- monoclinic AgSeO2F (P21/m): HSE06+BSE binding energy Eb of the lowest-energy direct exciton 1.211 eV, energy of the lowest optically active exciton 3.405 eV, BSE refractive index at 589 nm 1.887
- monoclinic C6F4Br2 (P21/c): HSE06+BSE binding energy Eb of the lowest-energy direct exciton 1.573 eV, BSE refractive index at 589 nm 1.862
- MgLa2HfO6 (R-3), on the lattice of MgLa2GeO6: G0W0+BSE (remark: doubtful) binding energy Eb of the lowest-energy direct exciton 0.606 eV, energy of the lowest optically active exciton 6.525 eV, BSE refractive index at 589 nm 2.113
- cubic methane (CH4) (I-43m), at 1.5 GPa: HSE06+BSE binding energy Eb of the lowest-energy direct exciton 1.660 eV, energy of the lowest optically active exciton 8.135 eV, BSE refractive index at 589 nm 1.600
- orthorhombic boron monosulfide (BS) (Fmm2): HSE06+BSE binding energy Eb of the lowest-energy direct exciton 0.361 eV, energy of the lowest optically active exciton 3.816 eV, onset energy of strong light absorption (abs. coeff. 10/μm) 3.692 eV, reflectance at 589 nm 19.99 %, refractive index n (λ = 589 nm) 2.617
- sulvanite-type copper tantalum sulfide: G0W0+BSE binding energy Eb of the lowest-energy direct exciton 0.491 eV, energy of the lowest optically active exciton 3.166 eV, BSE refractive index at 589 nm 2.754; vs lab value: Cu3TaS4 (P-43m): refractive index 2.19 (film, at 852 nm, optical interference fringes)
- orthorhombic Ca4TiSiO8 (Cmmm): HSE06+BSE binding energy Eb of the lowest-energy direct exciton 0.646 eV, BSE refractive index at 589 nm 2.142
- triclinic CH3F2NOS (P-1), at 2 GPa: HSE06+BSE binding energy Eb of the lowest-energy direct exciton 2.815 eV, energy of the lowest optically active exciton 4.718 eV, BSE refractive index at 589 nm 1.662
- cubic Li3BiO4 (I-43m): G0W0+BSE binding energy Eb of the lowest-energy direct exciton 0.756 eV, reflectance at 589 nm 13.04 %, refractive index n (λ = 589 nm) 2.130
- monoclinic HAlTeO5 (C2/c): HSE06+BSE binding energy Eb of the lowest-energy direct exciton 0.975 eV, BSE refractive index at 589 nm 1.885
- cubic LiBa4Nb3O12 (Im-3m): G0W0+BSE binding energy Eb of the lowest-energy direct exciton 0.925 eV, energy of the lowest optically active exciton 3.604 eV, onset energy of strong light absorption (abs. coeff. 10/μm) 3.474 eV, reflectance at 589 nm 14.56 %, refractive index n (λ = 589 nm) 2.234
- tetragonal MgC4O4 (I41/amd): HSE06+BSE binding energy Eb of the lowest-energy direct exciton 2.377 eV, energy of the lowest optically active exciton 4.332 eV, BSE refractive index at 589 nm 1.891
- cubic K3ScF6 (Fm-3m): HSE06+BSE binding energy Eb of the lowest-energy direct exciton 2.586 eV, energy of the lowest optically active exciton 5.984 eV, onset energy of strong light absorption (abs. coeff. 10/μm) 6.453 eV, reflectance at 589 nm 3.722 %, refractive index n (λ = 589 nm) 1.478
- rhombohedral Rb2CaSe2O8 (R-3m), -2.25% biaxial strain in the (0001) plane, other dimensions held: HSE06+BSE binding energy Eb of the lowest-energy direct exciton 1.706 eV, BSE refractive index at 589 nm 1.759
- monoclinic C4H4O2 (P21), +3% biaxial strain in the (001) plane: G0W0+BSE binding energy Eb of the lowest-energy direct exciton 2.949 eV, energy of the lowest optically active exciton 5.353 eV, BSE refractive index at 589 nm 1.581
- trigonal YZrSbO6 (P312): HSE06+BSE binding energy Eb of the lowest-energy direct exciton 0.684 eV, energy of the lowest optically active exciton 4.442 eV, BSE refractive index at 589 nm 1.998
- C6H7NO3 (P21/m): HSE06+BSE binding energy Eb of the lowest-energy direct exciton 2.554 eV
- beta-KrF2 (P42/mnm), at 8 GPa: HSE06+BSE binding energy Eb of the lowest-energy direct exciton 3.474 eV, energy of the lowest optically active exciton 2.876 eV
- rhombohedral CS14 (R-3m): G0W0+BSE binding energy Eb of the lowest-energy direct exciton 1.805 eV, energy of the lowest optically active exciton 3.348 eV
- zeta-niobia: G0W0+BSE binding energy Eb of the lowest-energy direct exciton 0.464 eV, energy of the lowest optically active exciton 3.607 eV, BSE refractive index at 589 nm 2.504; vs lab value: refractive index 2.64 (B, at 632.8 nm)
- triclinic CuAgN2C2O2 (P-1), P-1 order with 100% unlike pairs: HSE06+BSE binding energy Eb of the lowest-energy direct exciton 0.756 eV, energy of the lowest optically active exciton 2.744 eV, BSE refractive index at 589 nm 2.326
- monoclinic C2H12Ga2N2 (P21/c), at 2 GPa: HSE06+BSE binding energy Eb of the lowest-energy direct exciton 1.001 eV, energy of the lowest optically active exciton 5.072 eV, BSE refractive index at 589 nm 1.902
- K2SrPbGe2O7 (P3): HSE06+BSE binding energy Eb of the lowest-energy direct exciton 1.034 eV, energy of the lowest optically active exciton 3.950 eV, onset energy of strong light absorption (abs. coeff. 10/μm) 3.827 eV, reflectance at 589 nm 10.54 %, refractive index n (λ = 589 nm) 1.962
- hexagonal neon (Ne) (P63/mmc): HSE06+BSE binding energy Eb of the lowest-energy direct exciton 3.932 eV, energy of the lowest optically active exciton 10.80 eV, BSE refractive index at 589 nm 1.164; vs lab value: Ne (solid): exciton binding energy 4.22 eV (n=1 bulk exciton, J=3/2, gap minus n=1 energy)
- rhombohedral RbYbSe2 (R-3m), on the lattice of RbEuSe2: HSE06+BSE binding energy Eb of the lowest-energy direct exciton 0.496 eV, energy of the lowest optically active exciton 3.162 eV, BSE refractive index at 589 nm 2.561
- tetragonal SrPbMo2O8 (I-4), +1.6% uniaxial strain along [001], other dimensions held: HSE06+BSE binding energy Eb of the lowest-energy direct exciton 1.161 eV, energy of the lowest optically active exciton 3.704 eV, BSE refractive index at 589 nm 2.253
- C14H14N4O4 (P-1), +4.5% biaxial strain in the (100) plane: HSE06+BSE binding energy Eb of the lowest-energy direct exciton 2.766 eV
- CuBC4N4 (P-43m): HSE06+BSE binding energy Eb of the lowest-energy direct exciton 1.621 eV, energy of the lowest optically active exciton 3.366 eV, BSE refractive index at 589 nm 1.925
- rhombohedral AgNCO (R3m): G0W0+BSE binding energy Eb of the lowest-energy direct exciton 0.853 eV, energy of the lowest optically active exciton 3.257 eV, BSE refractive index at 589 nm 1.769
- monoclinic MgZrSi2O7 (C2): G0W0+BSE binding energy Eb of the lowest-energy direct exciton 1.239 eV, energy of the lowest optically active exciton 6.394 eV, BSE refractive index at 589 nm 1.782
- hexagonal RbLiWO4 (P63): G0W0+BSE binding energy Eb of the lowest-energy direct exciton 2.536 eV, energy of the lowest optically active exciton 5.095 eV, BSE refractive index at 589 nm 1.646
- tetragonal SNF (P-421c), at 3 GPa: G0W0+BSE binding energy Eb of the lowest-energy direct exciton 1.270 eV, energy of the lowest optically active exciton 4.689 eV, reflectance at 589 nm 10.03 %, refractive index n (λ = 589 nm) 1.927